Formula	Symmetry	Case	Functional	Remark	Calculated minimum direct energy gap [eV]	experiment
PbBr<sub>2</sub> (lead bromide)	Pnma	-2% strain applied along the [100] axis	r²SCAN+rVV10	-	2.913	-
BiI<sub>3</sub> (bismuth iodide)	P-3	-	HSE06@PBE	-	3.130	BiI3 (R-3): smallest direct gap 1.96 eV (single crystal, spectroscopic ellipsometry)
K<sub>2</sub>SnSe<sub>3</sub> (potassium tin selenide)	P-1	-	HSE06@PBE	-	2.487	-
Ga<sub>5</sub>AlN<sub>6</sub> (gallium aluminum nitride)	P3m1	-	GLLB-SC	-	3.573	-
alpha-cristobalite GeO<sub>2</sub>	-	-	GLLB-SC	-	6.301	GeO2 (rutile, P42/mnm): band gap 4.68 eV (10 K, optical absorption)
w-BN	P6<sub>3</sub>mc	biaxial ε<sub>∥</sub> = +1.5%, (0001) plane	HSE06@PBE	-	9.731	BN (hexagonal (layered), P63/mmc): smallest direct gap 6.42 eV (film, 300 K, photocurrent excitation spectroscopy)
Ba<sub>2</sub>ZrTiO<sub>6</sub> (barium zirconium titanium oxide)	Amm2	-	PBE	-	3.146	-
Pb<sub>2</sub>STe	Pmm2	biaxial ε<sub>∥</sub> = +3%, (100) plane	PBEsol	-	0.415	-
2H-SiC	-	hexagonal wurtzite as starting point	GFN1-xTB (tight binding)	-	4.221	SiC (cubic, F-43m): smallest direct gap 6.0 eV (300 K)
Ga<sub>2</sub>AlInO<sub>6</sub> (gallium aluminum indium oxide)	R3	-	PBE	-	2.520	-
AuYS<sub>2</sub> (gold yttrium sulfide)	P3m1	-	PBE+D3(BJ)	doubtful: the gap is so narrow that the bands may be crossed or inverted	0.022	-
BaMg<sub>2</sub>P<sub>2</sub> (barium magnesium phosphide)	P-3m1	in the BaCd<sub>2</sub>P<sub>2</sub> lattice	HSEsol	-	2.495	-
Mo4Te3S5	Cm	-1.5% biaxial strain in the (100) plane, other dimensions held	LDA	-	0.846	-
HfSnO<sub>4</sub> (hafnium tin oxide)	Cmmm	+1% strain applied along the [100] axis	GW (G₀W₀@PBE)	-	3.605	-
B4 MgSe	-	-	mBJ	-	4.057	MgSe (zincblende, F-43m): band gap 4.0 eV
ScInSe<sub>3</sub> (scandium indium selenide)	P3m1	-	GW (G₀W₀@PBE)	-	2.141	-
P<sub>2</sub>Se<sub>3</sub>	-	2D form, uniaxial ΔL/L<sub>0</sub> = +2% along the in-plane direction orthogonal to a shortest lattice vector	HSEsol	-	2.838	-
lithium nitrate (LiNO3)	R3m	-	GW (G₀W₀@PBEsol)	-	6.241	-
TiSiO<sub>4</sub>	Cmmm	+1.5% strain applied along the [001] axis	HSE06	-	2.695	-
CsCl-type CsBr	Pm-3m	-	PBE	-	4.271	band gap 7.3 eV
cubic ZrBaO<sub>3</sub>	-	biaxial ε<sub>∥</sub> = +1%, (110) plane	GW (G₀W₀@LDA)	-	4.975	unstrained ZrBaO3 (cubic perovskite, Pm-3m): smallest direct gap 5.3 eV (Γ-Γ)
Ga<sub>2</sub>TeSe	P-6m2	at 2 gigapascals	HSE06	-	0.987	GaTe0.5Se0.5 (alloy, monoclinic, C2/m): band gap 1.8 eV (nanostructure, photoluminescence)
gamma-InSe	-	-0.8% strain applied along the [11-20] axis	HSE06+D3(BJ)-ATM	-	1.062	unstrained InSe (rhombohedral, R3m): smallest direct gap 1.35 eV
Na<sub>2</sub>TaNbO<sub>6</sub> (sodium tantalum niobium oxide)	Amm2	-	mBJ	-	4.880	-
CdZnIn4O8	F-43m	+1.5% uniaxial strain along [001], other dimensions held	HSE06@PBE	-	2.558	-
InAs (indium arsenide)	-	+1% strain applied along the [001] axis	HSE03	-	0.254	unstrained InAs (F-43m): band gap 0.36 eV
CdCaAsCl	P-6m2	-	PBEsol0	-	1.374	-
Mg3Y2Sb4	P-43m	-	HSE06@PBE	-	2.071	-
PbZnS<sub>2</sub> (lead zinc sulfide)	Cm	-	LDA	-	1.409	-
InGa<sub>2</sub>AlAs<sub>4</sub> (indium gallium aluminum arsenide)	Cm	+1.5% strain applied along the [001] axis	HSE06	-	1.431	-
Zr<sub>3</sub>Hf<sub>3</sub>N<sub>4</sub>O<sub>6</sub>	Cm	+3% strain applied along the [010] axis	HSE06@PBE	-	4.355	-
Sc2BiAl3O9 (scandium bismuth aluminum oxide)	Cmmm	-	AM05	-	2.026	-